Formula  Space group  Theory  Result  observed
Ge2LaNi2  #139  r²SCAN  formation energy from the elements -0.70 eV/atom  -
olivine-type Cd2GeO4  #62  HSE  calculated direct band gap 2.80 eV; calculated E_gap with SO coupling 2.79 eV  optical gap = 3.15 eV (taken as an indirect transition, at an unstated temperature, from photoelectrolysis spectra)